First-principles data

With HSE06, we obtain for WMoS2Se2 (space group P-6m2) (under -1.5% of biaxial strain in the (0001) plane (on the ordered crystal's own axes)) a computed width of the largest electronic gap close to EF of 1.448 eV and a computed ε(lowest unoccupied) − ε(highest occupied) of 1.448 eV. Experimentally, WMoS2Se2 (alloy, P63/mmc) has an optical gap of 1.74 eV (nanostructure, UV-Vis absorbance).
With LDA, we obtain for neutral H_{i} in rhombohedral lithium niobate (space group R3c) (40-site supercell) a computed width of the largest electronic gap close to EF of 3.093 eV and a computed ε(lowest unoccupied) − ε(highest occupied) of 0.000 eV. In experiments on undoped LiNbO3 (R3c), the optical gap is 3.8 eV (single crystal, onset of fundamental absorption, approximate).
Calculations on InGa2P2As (space group I-4m2) with LDA yield a computed width of the largest electronic gap close to EF of 0.304 eV and a computed ε(lowest unoccupied) − ε(highest occupied) of 0.304 eV.
Calculations on trigonal AlGaN2 (space group P3m1) with LDA yield a computed width of the largest electronic gap close to EF of 3.017 eV and a computed ε(lowest unoccupied) − ε(highest occupied) of 3.017 eV.